PBEsol run on Lu2SiS (R-3m) finished: B0 = 81 GPa
r²SCAN run on Cs3SeO4H (P-43m) finished: effective mass of electrons = 0.61 m0
rVV10 run on Mg2CdZnO4 (Pmmm) finished: computed energy band gap = 0.7 eV
SCAN+rVV10 run on YAl3O6 (R3), +2.25% uniaxial strain along [0001] finished: mean atomic volume = 10 Å^3/atom
HSE06 run on ordered Cd0.5Zn0.5O (I-42d) finished: computed energy band gap = 1.5 eV
OFR2 run on Zr3Se2S (R32) finished: mean atomic volume = 19 Å^3/atom
HSE06 run on trigonal silver fulminate (AgNCO) (R-3), at 12 GPa finished: mean atomic volume = 13 Å^3/atom [experiment: AgNCO (R-3) at ambient pressure: volume = 16.27 Å³/atom (diffraction)]
r2SCAN-L run on zirconium platinum germanide ZrPtGe (F-43m), (001) biaxial strain, ε = -4.5% finished: mean atomic volume = 19 Å^3/atom [experiment: unstrained ZrPtGe (Pnma): volume = 16.91 Å³/atom (295 K, diffraction)]